willemite-II Si₃N₄ (I4̄3d, #220) / PBE / computed largest eigenvalue gap in the neighborhood of the Fermi level 4.089 eV / computed HOMO-LUMO gap 4.089 eV [measured: Si3N4 (amorphous): band gap 5.0 eV (298 K)]
AgIO₃ (P6₃, #173), W atom occupying an I lattice site (W_I), 25% W-doped / PBE / computed largest eigenvalue gap in the neighborhood of the Fermi level 1.449 eV / computed HOMO-LUMO gap 0.000 eV [measured: undoped AgIO3 (Pca21): band gap 3.4 eV (approximate value)]
CuPt-ordered Ga₂PAs (R3m, #160), neutral Ga-on-As antisite (Ga_As), simulation box of 28 atoms / PBE / computed largest eigenvalue gap in the neighborhood of the Fermi level 0.297 eV / computed HOMO-LUMO gap 0.000 eV [measured: undoped Ga2PAs (alloy, F-43m): band gap 2.0 eV (300 K)]
barium hafnium zirconium oxide (Ba₂HfZrO₆) (P4/mmm, #123) / r2SCAN / computed largest eigenvalue gap in the neighborhood of the Fermi level 3.808 eV / computed HOMO-LUMO gap 3.808 eV
Ge₅Si₇ (Cm, #8) / PBE / computed largest eigenvalue gap in the neighborhood of the Fermi level 0.620 eV / computed HOMO-LUMO gap 0.620 eV
W₂S₃Se (P6̄m2, #187) / r2SCAN+rVV10 / computed largest eigenvalue gap in the neighborhood of the Fermi level 0.590 eV / computed HOMO-LUMO gap 0.590 eV
4H-ZnS (P6₃mc, #186) / WC / computed largest eigenvalue gap in the neighborhood of the Fermi level 2.013 eV / computed HOMO-LUMO gap 2.013 eV [measured: band gap 3.85 eV (4H)]
MgZnO2 (P-6m2) / PBEsol / computed largest eigenvalue gap in the neighborhood of the Fermi level 1.162 eV / computed HOMO-LUMO gap 1.162 eV [measured: Mg0.5Zn0.5O (alloy): band gap 4.5 eV (film, metastable solid solution)]
Mg₂GeSiO₆ (R3, #146) / PBE0@PBE / computed largest eigenvalue gap in the neighborhood of the Fermi level 7.301 eV / computed HOMO-LUMO gap 7.301 eV
CdBe4S3Se2 (R3m), neutral Se-on-S antisite (site 1 of 3), 40-atom cell / B3LYP / computed largest eigenvalue gap in the neighborhood of the Fermi level 3.627 eV / computed HOMO-LUMO gap 3.627 eV
Cs₂Nb₂I₃Br₃ (Amm2, #38), Cl atom occupying an I lattice site (Cl_I) (5-fold site), substituted fraction x = 1/9 / r2SCAN0 / computed largest eigenvalue gap in the neighborhood of the Fermi level 2.424 eV / computed HOMO-LUMO gap 2.424 eV
Al4TeSeS2 (P3m1) / PBE+D3(BJ) / computed largest eigenvalue gap in the neighborhood of the Fermi level 0.295 eV / computed HOMO-LUMO gap 0.295 eV
molybdenum tungsten selenide (MoWSe₄) (P6̄m2, #187), neutral interstitial Se (Seᵢ), simulation box of 24 atoms / PBE+D3(BJ) (remark: doubtful: the cells may differ in a second way, such as a distortion that only some of them made, so their differences needn't come from the stated change) / computed largest eigenvalue gap in the neighborhood of the Fermi level 0.335 eV / computed HOMO-LUMO gap 0.335 eV [measured: Mo0.5W0.5Se2 (monolayer, P63/mmc): optical gap 1.57 eV (monolayer, 300 K, photoluminescence)]
BiSb₃Se₂Te₄ (Cm, #8) / PBEsol0 / computed largest eigenvalue gap in the neighborhood of the Fermi level 0.865 eV / computed HOMO-LUMO gap 0.865 eV
tungsten molybdenum sulfide (WMo₃S₈) (P1, #1), Ta atom occupying a Mo lattice site (Ta_Mo) (site 2 of 3), substituted fraction x = 1/12 / PBE+rVV10L / computed largest eigenvalue gap in the neighborhood of the Fermi level 0.615 eV / computed HOMO-LUMO gap 0.000 eV
Ac₂O₂BrCl (P4mm, #99), S atom occupying a Cl lattice site (S_Cl), substituted fraction x = 1/4 / r2SCANh+D4 / computed largest eigenvalue gap in the neighborhood of the Fermi level 3.418 eV / computed HOMO-LUMO gap 1.558 eV / cell spin magnetic moment 1 μ_B / highest spin moment of any atom 0.728 μ_B